## CuAu2Zn2Ga (P-3m1)
DFT-r2SCAN results
volume: 15.0 Å³ per atom

## PrNiRhAs2 (P4/nmm), (100) surface
DFT-r2SCAN results
work function: 4.04 eV

## manganese arsenide (Mn5As4) (P-43m)
DFT-r2SCAN results
volume: 21.9 Å³ per atom

## cadmium tin oxide (CdSnO3) (R3c)
DFT-HSE06 results
theoretical least direct gap: 2.47 eV
theoretical band gap with spin-orbit coupling: 2.46 eV
lab value: CdSnO3 (Pnma): band gap 3.0 eV (powder); CdSnO3 (perovskite): band gap 3.0 eV

## Au1 Ba2 O3 Sc1 Zn1 (P4/nmm)
DFT-r2SCAN results
shear modulus: 33 GPa
Young's modulus: 87 GPa

## RbNaSc2O4 (P63/mmc)
DFT-HSE06 results
formation energy: -2.86 eV per atom

## Ge1 S36 Sc5 Ta18 (P312)
r2SCAN+rVV10 results
volume: 18.6 Å³ per atom

## Ce-Pt compound CePt8 (P-31m)
DFT-r2SCAN results
density: 19.09 g/cm³
energy above competing phases: 107 meV/atom
cohesive energy: 5.91 eV/atom
states at Fermi level: 1.02 per eV per atom